Simulation summary

We ran HISS on a neutral Ag interstitial in CsAg3F6 [P1] (30-atom cell) (remark: doubtful: the cells may be in different spin or electronic states, so their differences needn't come from the stated change) and found that its computed largest gap near E_F is 1.523 eV and its computed gap between the highest occupied and lowest unoccupied levels is 1.359 eV.

We ran DD-r2SCANH on AlInP2 [#8] and found that its computed energy gap is 2.46 eV. In experiments on Al0.5In0.5P (alloy, F-43m), the smallest direct gap is 2.69 eV (film, 5 K).